[GFN1-xTB (tight binding)] ordered In0.4Ga0.6N (R3m, no. 160), +1% [11-20] uniaxial strain: strain energy Es = 0.484 meV atom⁻¹, uniaxial stress (+ tensile, − compressive) = 1.090 GPa
[vdW-DF2] MnFe2CoNi (Fmm2): electronic density of states near the Fermi level (within about 0.2 eV) = 1.254 states/eV per atom, spin polarization near the Fermi level = -1.94 %, maximum local spin moment = 2.098 μB
[SevenNet-0 (machine-learned potential)] BiHfMg2O6 (R3, no. 146): GH = 62.44 GPa, Young's modulus (Voigt–Reuss–Hill average) = 160.7 GPa, elastic constant C11 = 224.8 GPa, elastic constant C12 = 99.73 GPa, elastic constant C13 = 78.97 GPa, elastic constant C33 = 177.8 GPa
[DFT (r2SCAN)] Au3NaTe4Zr (P-42m, no. 111), -1.2% (100) biaxial strain: orientationally averaged effective hole mass (harmonic average) = 0.562 m_e, strain energy Es = 1.686 meV atom⁻¹, mean in-plane stress (negative in compression) = -0.742 GPa
[DFT (PBEsol)] MnNiZn6 (Fm-3m, no. 225) (remark: not the ground state): V/N = 12.8 Å3/atom
[HSE06+D3] C10H8Br2F2Sb2Pt (P-1, no. 2), -1% (100) biaxial strain: a-axis lattice constant = 4.020 Å, b-axis lattice constant = 8.740 Å, unit-cell parameter c = 9.952 Å, ρ = 3.663 g/cm3, mean NN distance = 1.355 Å, minimum first-shell coordination distance d_min of C = 1.080 Å
[TPSS] α-CTa2: computed bandgap energy = 0.00 eV; vs experiment: band gap 0 eV (a metal, no gap)
[SCAN] CuGe2Mg4Pd (P-6m2, no. 187), +2% [1-100] uniaxial strain: electronic density of states near the Fermi level (within about 0.2 eV) = 0.337 states/eV per atom
[rMS-RPBEl] AgBaMnNaO8V2 (P3m1, no. 156): maximum local spin moment = 4.388 μB
[optPBE-vdW] CdFeSn5 (Ama2, no. 40): V/N = 25.1 Å3/atom
[CHGNet 0.3.0 (machine-learned potential)] hcp Mn, P = 10 GPa, initial structure: hcp: V/N = 10.2 Å3/atom; vs experiment: Mn (I-43m) at ambient pressure: volume 12.21 Å³/atom (298 K, diffraction)
[PET-OMat-S (machine-learned potential)] IPSr2 (R-3m, no. 166): B0 = 27 GPa
[DFT (PBEsol)] Co3Fe2Ni2Pt (Cmmm, no. 65): net magnetic moment μ = 1.47 Bohr magnetons per atom
[MACE-MPA-0 (machine-learned potential)] Ag3Al2Sr (P6/mmm, no. 191) (remark: without LO-TO splitting): top zone-centre optical mode = 246 cm⁻¹
[DFT (PBEsol)] Bi2Cd2CsRb (P4mm, no. 99): ρ = 6.532 g/cm3, mean NN distance = 3.266 Å, a-axis lattice constant = 4.987 Å, unit-cell parameter c = 8.803 Å, average distance from the Cd site to its 4 nearest neighbors = 3.035 Å
[DFT (r2SCAN)] HKP (P1, no. 1), -1.5% [100] uniaxial strain (remark: doubtful: this method may have relaxed the cell to another structure than the given one): orientationally averaged effective hole mass (harmonic average) = 2.009 m_e, strain energy Es = 0.374 meV atom⁻¹, uniaxial stress (+ tensile, − compressive) = -0.271 GPa